At the HSE06 level, Br substituting for O (next to 1 Ge) in Bi2Ge3O9 (P63/m) (1 in 18) shows an average nearest-neighbor distance at the doped site of 2.812 Å and a lattice volume change on a per-atom basis of 8.546 %.
At the GGA-PBEsol level, the (110) surface of Sc2HfCu (P4/mmm) (6.7 Å film) shows an E$_{surf}$ of 1.5 J m-2.
According to r2SCAN+D3(BJ), a neutral missing selenium atom (v$_\text{Se}$) (next to 3 Mo) in ordered W$_{0.25}$Mo$_{0.75}$SSe (P$\bar{6}$m2, No. 187) (36-atom simulation cell) has a theoretical gap between the highest occupied and lowest unoccupied levels of 0.115 eV.
According to HSE06, a neutral titanium antisite on the nickel site (Ti$_\text{Ni}$) (site 2 of 3) in titanium platinum nickel silicide TiPt$_{4}$Ni$_{3}$Si$_{8}$ (Pm, No. 6) (relative to the pure elements, supercell of 32 atoms) (remark: doubtful: it includes the strain energy of another functional's geometry) has a defect formation energy of 0.0 eV.
At the HSEsol level, a (010) slab of ruthenium cobalt nickel germanide Ru$_{2}$CoNiGe$_{4}$ (Cm, No. 8) (thickness t = 7.5 Å) shows an electron work function of 4.8 eV.
At the LDA level, chlorine on the oxygen site (Cl$_\text{O}$) (4-fold site) in post-perovskite CaIrO$_{3}$ (1 in every 18 substituted) shows a density of electronic states g(E) within roughly 0.4 eV on either side of the Fermi level of 0.529 states/eV per atom.
According to MS-PBEl, the neutral hydrogen interstitial (H$_\text{i}$) in scandium bismuth selenide ScBiSe (P4/nmm, No. 129) (relative to the pure elements, supercell of 24 atoms) (remark: doubtful: it includes the strain energy of another functional's geometry) has a defect formation energy of 0.4 eV.
According to r²SCAN, a (100) slab of strontium calcium bismuth sulfide Sr$_{2}$Ca$_{2}$Bi$_{2}$S (I4/mmm, No. 139) (thickness t = 10.3 Å) has an EA of 2.3 eV.
At the PET-OMAD-S (machine-learned potential) level, calcium on the magnesium site (Ca$_\text{Mg}$) in magnesium tantalum boride MgTa$_{3}$B$_{8}$ (P6/mmm, No. 191) (1 in every 4 substituted) shows a substitutional energy of -0.4 eV.
According to HSE06, a (001) slab of yttrium gold silicide YAuSi (Pnma, No. 62) (thickness t = 3.9 Å) has an electron work function of 2.7 eV.
As measured, Ir2Zn2B (Cmcm) has a volume of 12.73 Å³/atom (diffraction). At the r²SCAN level, the iridium zinc boride Ir$_{2}$Zn$_{2}$B (P4/mbm, No. 127) shows an average volume per atom of 13 Å³/atom.
According to HSE06, NbVP (P31m) has a density of electronic states g(E) within roughly 0.4 eV on either side of the Fermi level of 0.446 states/eV per atom.
According to GGA-PBEsol, ordered WAl$_{0.5}$In$_{0.5}$O$_{4}$ (Pmmm, No. 47) has an average volume per atom of 11 Å³/atom.
At the HSE06 level, a (0001)-cut slab of Pt$_{2}$Cu intermetallic (thickness: approx. 13 Å) shows an electron work function of 5.7 eV.
At the HSE06 level, a (100) slab of GeO$_{6}$V$_{2}$ (C2/m, No. 12) (thickness t = 13.8 Å) (remark: doubtful) shows an EA of 7.5 eV.
According to vdW-DF2, silver on the copper site (Ag$_\text{Cu}$) in ScAuCuGa intermetallic (F$\bar{4}$3m, No. 216) (1 in every 8 substituted) has a density of electronic states g(E) within roughly 0.4 eV on either side of the Fermi level of 0.449 states/eV per atom.